Benchmark for AgTe3 (R3m)

Lattice constant c: calculated: DFT-PBEsol 22.35 Å | expt.: 5.272 Å (diffraction)
Lattice constant a: calculated: DFT-PBEsol 4.076 Å | expt.: 8.645 Å (diffraction)
Volume: calculated: PET-MAD-S 1.6 (machine-learned potential) 28.28 Å³/atom; AM05 27.48 Å³/atom; DFT-PBEsol 26.79 Å³/atom | expt.: 28.44 Å³/atom (diffraction)